Calculated properties

Ti3Co2Cu (P-3m1) was studied in HSE06 hybrid DFT (remark: doubtful), where its total magnetic moment per atom equals 0.1 μ_B/atom.
BaRhCoP2 (I-4m2) (in the BaRhCoAs2 lattice) was studied in HSE06 hybrid DFT, where its lowest optical phonon frequency at Γ (imaginary shown as negative) equals 66.56 cm^-1.
Within r2SCAN+SOC, SrHg3Ga (I4mm) is found to have a theoretical E_gap of 0.0 eV.
Within MACE-MPA-0 (machine-learned potential), MgZnTh2N4 (Pmm2) (remark: without LO-TO splitting) is found to have a highest Γ-point phonon frequency of 542 cm^-1.
Within r2SCAN meta-GGA, VPd3 (Pm-3m) (+2.25% uniaxial deformation along [111], cell otherwise fixed) (remark: not the ground state) is found to have a lowest optical phonon frequency at Γ (imaginary shown as negative) of 119.6 cm^-1.
Within HSE06 hybrid DFT, Heusler MnRh2Al (remark: without LO-TO splitting) is found to have a highest Γ-point phonon frequency of 289 cm^-1.
Mg2Zn3O5 (Imm2) was studied in DFT (PBEsol), where its enthalpy of formation equals -1.9 eV/atom.
Within PET-MAD-S 1.6+D3(BJ) (machine-learned potential), zircon-type LaVO4 is found to have an average κL at 300 K of 6.506 W/mK, a lattice thermal conductivity κ⊥ (normal to c) at 300 K of 5.388 W/mK, a c-axis phonon thermal conductivity κph at T = 300 K of 8.741 W/mK and a lattice thermal conductivity (κxx + κyy + κzz)/3 at 300 K with one isotope per element of 6.511 W/mK.
LaCo2SiAs (I4mm) was studied in HSE06 hybrid DFT (remark: doubtful: the cell isn't fully relaxed), where its total magnetic moment per atom equals 0.6 μ_B/atom.
Within DFT (PBEsol), Ge5Si2C (P3m1) is found to have a lowest optical phonon frequency at Γ (imaginary shown as negative) of 57.54 cm^-1.
BeCd4Se5 (I-4) (on the lattice of BeHg4Se5) was studied in r2SCAN meta-GGA, where its mean NN distance equals 2.465 Å and its mean distance between the cadmium site and the 4 closest atoms equals 2.667 Å.
ZrNb2C2 (R-3m) (in the TaNb2C2 lattice) was studied in r2SCAN+D3(BJ)+SOC, where its theoretical E_gap equals 0.0 eV.
In5P2AsBi2 (R3m) (in the In5P2AsSb2 lattice) was studied in r2SCAN meta-GGA (remark: without LO-TO splitting), where its highest Γ-point phonon frequency equals 324 cm^-1.
Within DFT (PBEsol), hexagonal close-packed Mg (-3.6% uniaxial deformation along [11-20], cell otherwise fixed) is found to have a near-Fermi-level density of states (DOS, window half-width ≈ 0.2 eV) of 0.393 states/eV per atom, an average electron speed at the Fermi level of 9.313 10⁵ m/s, a direction-averaged Drude plasma frequency of 7.702 eV, a directionally averaged resistivity–mean free path product of 9.618 10⁻¹⁶ Ω m² and a tension-positive uniaxial stress of -2.402 GPa.
HfZr2S4Se2 (P-3m1) was studied in optB88-vdW, where its elastic tensor component C13 equals 11.26 GPa, its elastic tensor component C33 equals 41.94 GPa, its elastic tensor component C44 equals 11.55 GPa and its νH equals 0.228.
Fe2PtPd (P4/mmm) (+1.6% isotropic strain within the (001) plane) was studied in HISS (remark: doubtful: it relaxed to a cell whose proportions differ from the given one's by over 8%), where its lowest optical phonon frequency at Γ (imaginary shown as negative) equals 124.0 cm^-1.
LiSrRhF6 (P312) was studied in DFT (PBEsol), where its ε(0) equals 7.
In experiments on SrF2 (Fm-3m), the thermal conductivity is 9.035 W/(m K) (300 K). Within r2SCAN meta-GGA, cubic SrF2 (Fm-3m) (remark: doubtful: two programs disagree under PBEsol) is found to have an average κL at 300 K of 10.71 W/mK and a lattice thermal conductivity (κxx + κyy + κzz)/3 at 300 K with one isotope per element of 10.73 W/mK.
Within LDA (VWN), BaAuIn3 (I4mm) is found to have a near-Fermi-level density of states (DOS, window half-width ≈ 0.2 eV) of 0.412 states/eV per atom.
SrGa4O7 (C2/c) (uniaxially strained by +0.75% along [010]) was studied in DFT (PBEsol), where its elastic strain energy equals 0.283 meV atom⁻¹ and its tension-positive uniaxial stress equals 0.861 GPa.
Within DFT (PBEsol), K2AlF6 (P-3m1) is found to have a lowest optical phonon frequency at Γ (imaginary shown as negative) of 36.35 cm^-1.
MgCd2ZnS2O2 (Pm) was studied in PBE0-1/3, where its theoretical E_gap equals 3.6 eV.
Mo2SSe2Te (Pm) (+1% isotropic strain within the (001) plane) was studied in r2SCAN+D3(BJ), where its atomic volume equals 21 Å³ per atom.
Ge4O2SBr2 (C2/m) was studied in evGW0@r2SCAN, where its theoretical minimum direct energy gap equals 1.958 eV.
Within HSE06 hybrid DFT, Ag2In2TeSe3 (C2) is found to have a theoretical minimum direct energy gap of 0.940 eV and a hole eff. mass (directional harmonic avg.) of 0.241 m_0.
Ge2N2O (Cmc21) (+1.6% biaxial strain in the (001) plane, other dimensions held) was studied in DFT (PBEsol) (remark: without LO-TO splitting), where its highest Γ-point phonon frequency equals 871 cm^-1.
Within SevenNet-0 (machine-learned potential), NiGaAl (F-43m) is found to have a lowest optical phonon frequency at Γ (imaginary shown as negative) of 179.9 cm^-1.
Within DFT (PBEsol), AlW2C2 (Immm) is found to have an enthalpy of formation of 0.1 eV/atom.
Within MS-B86bl, Ni4N (Pm-3m) (-1.2% biaxial strain in the (001) plane) is found to have an atomic volume of 10 Å³ per atom.
Within r2SCAN meta-GGA, MoPd5 (P-62m) is found to have an atomic volume of 15 Å³ per atom.
Au3PS4 (Pmn2_1) was studied in optB88-vdW, where its theoretical minimum direct energy gap equals 1.418 eV.
Ti3Cu4 (I4/mmm) (-2% isotropic strain within the (001) plane) was studied in HSE06 hybrid DFT, where its total magnetic moment per atom equals 0.1 μ_B/atom.